F6LiRbTi in P312, no. 149; PET-MAD-S 1.6 (machine-learned potential); formation energy from the elements: -3.54 eV atom⁻¹
Ir4SrY in F-43m, no. 216, keeping the CaYIr4 lattice; r2SCAN+SOC; average DOS within approximately ±0.2 eV of the Fermi level: 0.866 states/eV per atom
T′-phase lanthanum cuprate, -1% (001) biaxial strain; vdW-DF3-opt1; volume: 14.0 Å3/atom; vs experiment: unstrained La2CuO4 (Cmce): volume = 13.58 Å³/atom (diffraction)
Pb2MgSn2S5 in R-3m; HISS; calculated E_gap: 0.44 eV
CsS2Sc in R-3m, no. 166; LDA; bulk modulus: 59 GPa
Mo3NbW in Cmcm, no. 63; HSE06; calculated E_gap: 0.00 eV
AgGaSe2O8 in C2/m, -1% biaxial strain in the (001) plane; MACE-MPA-0 (machine-learned potential); volume: 14.9 Å3/atom
Co2IrNi in F222, no. 22; r2SCAN+rVV10; volume: 11.7 Å3/atom